| Crystal | Symmetry | Case | Functional | Volume [Å³ per atom] | experimental value |
|---|---|---|---|---|---|
| Be2Ge | Fm-3m | (110)-plane biaxial strain: +2.25% | DFT (PBE) | 13.5 | - |
| Nb3TaAs2P2 | Pmm2 | uniaxial strain ∥ [001]: +1.2% | r2SCAN meta-GGA | 16.8 | - |
| Si3C2Ge | P63mc | - | DFT (PBEsol) | 13.0 | - |
| inverse perovskite PbBa3O | Pm-3m | - | r2SCAN meta-GGA | 33.7 | volume 32.54 Å³/atom (diffraction) |
| Zn2MgO3 | Cmc21 | uniaxial strain ∥ [010]: -3% | DFT (PBEsol) | 11.8 | - |
| BiBa2ScO6 | P4/mmm | P4/mmm chemical order, 67% hetero-pairs | DFT (PBEsol) | 14.7 | - |
| TaScSr2O6 | Pmm2 | - | MACE-MPA-0 (machine-learned potential) | 13.8 | - |
| In3PSb2 | I4/mmm | uniaxial strain ∥ [100]: -0.8% | SevenNet-0 (machine-learned potential) | 27.0 | - |